DFT results

CuHg2PCl2 [I-42d]
functional: hybrid DFT (HSE06)
calculated lowest direct bandgap: 1.60 eV
density ρ: 5.85 g cm⁻³
ΔE vs. competing phases: 13 meV/atom

Ba2V2O7 [P-1]
functional: DD-RSH-CAM with spin-orbit coupling
calculated energy by which the lowest direct gap exceeds the band gap with the DD-RSH-CAM functional: 0.03 eV

W-Mn-Ni-Cd compound WMn4Ni8Cd8 [No. 83]
functional: DFT (r2SCAN)
remark: the magnetic order is undecided
maximum magnetic moment on an individual atom: 3.37 μB
μ_0M_s: 0.53 T
modulus of the electron spin polarization P(EF): 12 %
magnetic energy difference ΔE = E_other − EFM (lowest-energy other order): 3 meV per magnetic atom

Ga3Si4S3 [P-3m1]
functional: r²SCAN+rVV10
net magnetic moment μ: 0.0 Bohr magnetons per atom

As1 Ca3 Cs1 Si1 [No. 113]
functional: DFT (r2SCAN)
volume per atom: 34 Å3/atom

barium strontium bismuth iodide BaSr2BiI3 [No. 152], (10-11) slab
functional: DFT (r2SCAN)
surface formation energy: 0.2 J/m^2

As2 Fe1 Ga1 O8 [No. 82]
functional: r²SCAN+U
net magnetic moment μ: 0.0 Bohr magnetons per atom

Na2Ba9Sn3O4 [Cmmm], (010) surface
functional: DFT (r2SCAN)
remark: on (010), N next to Ba, H to Ba and O
energy barrier for NH3 dissociation from the molecularly adsorbed state (r²SCAN): 0.16 eV
r2SCAN transition-state energy for NH3 dissociation: -0.52 eV

lanthanum niobium oxide LaNbO4 [No. 15]
functional: hybrid DFT (HSE06)
calculated bandgap energy: 5.2 eV
measured: LaNbO4 (monoclinic fergusonite, C2/c): band gap 4.35 eV (powder, UV-vis diffuse reflectance)

Co-Ni-Pt compound CoNi3Pt2 [No. 10]
functional: DFT (r2SCAN)
formation energy: -0.1 eV per atom

Hf1 N1 Te1(001) surface [No. 129]
functional: DFT (r2SCAN)
WF: 5.7 eV

TlSe2 [I4/mcm]
functional: r²SCAN+rVV10
shear elastic modulus: 8 GPa
Young's modulus (Y): 22 GPa